First-principles data

tetragonal Pd5CuTi2 (space group No. 139), (001) plane strained biaxially by -2.4%
functional: r²SCAN
degree of spin polarisation around E_F: 81.68 %
maximum local spin moment: 0.535 Bohr magnetons
strain energy E_s: 13.57 meV per atom
avg. in-plane stress (+ = tension): -6.598 GPa

orthorhombic RuTiCN (space group No. 25)
functional: AM05
remark: doubtful: it includes the strain energy of another functional's geometry
ΔH_f: -0.23 eV atom⁻¹

rock salt AlN, (001) plane strained biaxially by +2.4%
functional: SCAN+rVV10
V/N: 8.4 Å³/atom
measured: unstrained AlN (P63mc): volume = 10.43 Å³/atom (diffraction)

monoclinic Ge4Sn2SiC (space group No. 6)
functional: r²SCAN
near-Fermi-level density of states (DOS, window half-width ≈ 0.4 eV): 0.184 states/eV per atom
maximum zone-centre vibrational frequency of the computational cell: 520.3 cm^-1
E_mix (ref. Ge4Si3C and Ge4Sn3C, both Pm): 85.09 meV per atom

hexagonal Pd3Nb (space group No. 194)
functional: r²SCAN
near-Fermi-level density of states (DOS, window half-width ≈ 0.2 eV): 0.531 states/eV per atom

cubic InZnCu (space group No. 216)
functional: PET-OMAD-S (machine-learned potential)
lowest zone-center optical phonon frequency (negative if imaginary): 127.2 cm^-1

Na3Ag2AuF6 (space group C2/m), -1.6% biaxial strain in the (001) plane
functional: r2SCANh
theoretical direct band gap: 3.156 eV

monoclinic Cd2SnRb2Te4 (space group No. 12)
functional: GGA-PBEsol
remark: without LO-TO splitting
highest-frequency Γ mode without LO–TO splitting: 161 cm^-1

tetragonal SiC (space group No. 136)
functional: LDA
structural energy difference relative to the P63mc form: 93.69 meV per atom

wurtz-stannite CdCu2SiS4, under 2.5 GPa
functional: r²SCAN
unit-cell parameter a: 7.541 Å
unit-cell parameter b: 6.366 Å
lattice parameter c: 6.188 Å
mass density: 4.425 g cm⁻³
average nearest-neighbor distance: 2.213 Å
d_min(Cd–first shell): 2.517 Å
measured: CdCu2SiS4 (Pmn21): a = 7.609, b = 6.481, c = 6.249 Å (single crystal, 296 K, single-crystal XRD, on the paper's own axes); CdCu2SiS4 (low-temperature, orthorhombic, Pmn21) at ambient pressure: density = 4.2621 g/cm³ (X-ray density)

trigonal K2SiH6 (space group No. 164)
functional: LDA
c13: 12.58 GPa
c33: 42.81 GPa
c44: 15.04 GPa
isotropic Poisson ratio (VRH): 0.228
polycrystalline longitudinal elastic wave velocity v_l: 5.327 km s⁻¹
v_t (polycrystal): 3.163 km s⁻¹

CoNiB2 (space group Amm2)
functional: rMS-RPBEl
V/N: 7.8 Å³/atom

K2SnSe3 (space group P-1), -1% biaxial strain in the (001) plane
functional: PET-OMAD-S (machine-learned potential)
V/N: 32.4 Å³/atom

chalcopyrite SnZnAs2, under 2 GPa
functional: GGA-PBEsol
remark: without LO-TO splitting
highest-frequency Γ mode without LO–TO splitting: 252 cm^-1

orthorhombic SnPb (space group No. 51)
functional: HSE06
near-Fermi-level density of states (DOS, window half-width ≈ 0.2 eV): 0.127 states/eV per atom

CaCu2GeS4 (space group I222)
functional: HSE06
average electron effective mass: 0.27 m₀